Simulation summary

We ran r2SCAN meta-GGA on Ge3SeS2 (Pnma) and found that its atomic volume is 23.1 Å³/atom.
We ran the Bethe-Salpeter equation (on r2SCAN's bands) on orthorhombic CaTlI₃ (Cmcm, #63) and found that its Eb^BSE (lowest singlet exciton) is 0.383 eV and its singlet–triplet exchange splitting of the lowest exciton is 120.1 meV.
When CaHF (Pnma) (gap: HSE06, wavelength: 589, thickness: 500) is calculated with r2SCAN+rVV10 with independent particles and HSE06's gap, where absorption reaches 1 per μm (remark: by direct transitions alone, 0.32 eV above the indirect gap), the optical absorption edge taken at α = 1 μm⁻¹ is 6.07 eV.
When Cu3MgS8 (R-3) is calculated with r2SCAN meta-GGA, the atomic volume is 16.9 Å³/atom.
We ran DFT (PBEsol) on trigonal Mo₂TiScC₄ (P3̄m1, #164) and found that its ω_log is 33.9 meV, its λL (clean limit) is 86 nm, its ξ_clean is 8 nm, its superconducting gap variation over the Fermi surface is 24 % and its product λ⟨ω²⟩ of EPC constant and mean square phonon frequency is 2041 meV².
When cubic InZr₃C (Pm3̄m, #221) (wavelength: 450, thickness: 10) is calculated with PBEsol, from the optical spectrum, the intraband plasma frequency is 3.19 eV.
We ran r2SCAN+rVV10 on CaTlP (P63/mmc) and found that its mass density is 6.35 g/cm^3, its energy above the convex hull of competing phases is 209 meV/atom, its cohesive energy (E_coh) is 3.35 eV atom⁻¹ and its Fermi-level density of states is 0.04 per eV per atom.
When SrAsH (R3m) is calculated with r2SCAN meta-GGA, the calculated Kane parameter Ep for the transition across the lowest direct bandgap is 1.65 eV and the calculated absorption onset offset E_onset − Eg is 1.00 eV.
We ran HSE06 with spin-orbit coupling on alpha-HC(NH₂)₂SnI₃ (Amm2, #38) and found that its Rashba parameter at the conduction band minimum (HSE06) is 1.41 eV Å, its HSE06 Rashba coefficient αR at the VBM is 0.44 eV Å, its overall uniaxial spin fraction at the conduction band minimum in HSE06 is 72 %, its HSE06+SOC band gap indirectness (E_dir − Eg) is 0.00 eV, its HSE06-calculated overall uniaxial share of spin polarisation at the valence band edge is 62 % and its HSE06 VBM valley splitting is 0.000 meV.
We ran the static χ⁽²⁾, static, by perturbation theory on orthorhombic TiBeCs₂O₄ (Pnma, #62) and found that its max. static d_eff (all polarizations parallel) is 0.00 pm/V and its static powder d_eff is 0.00 pm/V.
When LaNiP (P63/mmc) is calculated with r2SCAN meta-GGA, the formation enthalpy is -1.28 eV atom⁻¹.
When C15 Fe₂Zr is calculated with time-dependent LDA, the energy loss at the strongest EEL peak by time-dependent density functional theory is 19.9 eV.
We ran r2SCAN meta-GGA on orthorhombic VO₂F (Pnma, #62) and found that its high-frequency relative permittivity is 4.10.
When tetragonal In₃MgBa (I4̄m2, #119) is calculated with r2SCAN meta-GGA, the volume-normalized absorption cross-section of a small spherical particle in water, averaged over λ = 700–1350 nm is 5.2 μm² per μm³ and the volume-normalized absorption cross-section of a small spherical particle in water, averaged over λ = 400–700 nm is 13.5 μm² per μm³.
When orthorhombic KGe₃P₃ (Pmc2₁, #26) is calculated with r2SCAN meta-GGA, the high-frequency relative permittivity is 7.38.
We ran r2SCAN meta-GGA on orthorhombic Ga₂MgSiN₄ (Pmn2₁, #31) and found that its atomic volume is 11.0 Å³/atom.
We ran r2SCAN+rVV10 on orthorhombic Na₄Si₅O₁₂ (Ima2, #46) and found that its total (electronic + ionic) dielectric constant is 4.8.
When trigonal Be₃Ni₄Si₃ (P3̄m1, #164) is calculated with DFT (PBEsol), the total magnetic moment per atom is 0.00 μB/atom.
When cubic Cu₄NiLu (F4̄3m, #216) is calculated with r2SCAN meta-GGA, the formation enthalpy is -0.16 eV atom⁻¹.
When triclinic CsAuO₂H₂ (P1, #1) is calculated with r2SCAN meta-GGA, the mass density is 5.09 g/cm^3, the energy above the convex hull of competing phases is 50 meV/atom and the cohesive energy (E_coh) is 3.43 eV atom⁻¹.
When tetragonal Cu₆TlS₄ (I4/mmm, #139) is calculated with r2SCAN, for the best-conducting or the mean polarisation, the lowest plasmon energy for the most conductive or the average polarisation is 19.29 eV.
We ran r2SCAN+rVV10 on tetragonal CeNCl (P4/nmm, #129) and found that its mass density is 5.88 g/cm^3, its energy above the convex hull of competing phases is -84 meV/atom and its cohesive energy (E_coh) is 5.71 eV atom⁻¹.
When CaC2-type BaO₂ is calculated with DFT (PBEsol), the atomic volume is 16.0 Å³/atom. In the lab, it shows a volume of 16.33 Å³/atom (diffraction).
When LiYS2 (P3m1) is calculated with r2SCAN meta-GGA, the formation enthalpy is -2.10 eV atom⁻¹.
We ran r2SCAN+rVV10 on rhombohedral AgLi₄Cl₅ (R3̄m, #166) and found that its atomic volume is 17.3 Å³/atom.
We ran r2SCAN meta-GGA on tetragonal Ti₂Si (I4/mcm, #140) and found that its ħω_p (r²SCAN) is 3.14 eV, its electrical resistivity of a square nanowire 8 nm wide at 300 K (r2SCAN) is 27.4 uOhm cm, its phonon-limited resistivity at 77 K from the Ziman formula (r2SCAN) is 2.42 uOhm cm, its phonon-limited temperature coefficient of resistivity α (r2SCAN, 300 K) is 0.40 % per K, its Drude relaxation time at 300 K (r2SCAN) is 18.8 fs and its ratio of the largest to the smallest principal resistivity calculated with r2SCAN is 1.94.
We ran r2SCAN meta-GGA on TiPN3 (Cc) (remark: without LO-TO splitting) and found that its highest-frequency Γ mode without LO–TO splitting is 1108 cm⁻¹.
We ran r2SCAN meta-GGA on cubic BeTe (F4̄3m, #216) and found that its mass density is 5.01 g/cm^3, its energy above the convex hull of competing phases is -465 meV/atom and its cohesive energy (E_coh) is 3.50 eV atom⁻¹. Experimentally, BeTe (F-43m) has a density of 5.09 g/cm³ and a cohesive energy of 661 kJ/mol, or 3.43 eV per atom (heats of formation).
We ran r2SCAN meta-GGA on CaHfSiO5 (C2/c) and found that its atomic volume is 12.7 Å³/atom.
We ran HSE06 hybrid DFT on orthorhombic Ca₃SbP (Pnma, #62) and found that its total magnetic moment per atom is 0.00 μB/atom.
We ran r2SCAN meta-GGA on rhombohedral Al₅Cu₁₂Ca₂ (R3̄m, #166) and found that its total magnetic moment per atom is 0.00 μB/atom.
When K2Pb2Ge2O7 (P-3) is calculated with r2SCAN meta-GGA, the electron density-of-states effective mass is 0.965 m_e, the minimum directional electron effective mass is 0.482 m_e, the largest principal value of the conduction-band effective mass tensor is 1.065 m_e, the min[E_CB2(k) − E_CB1(k)] for k near the CBM is 2.06 eV, the m*_DOS,h is 4.335 m_e and the mh* along the lightest direction is 1.683 m_e.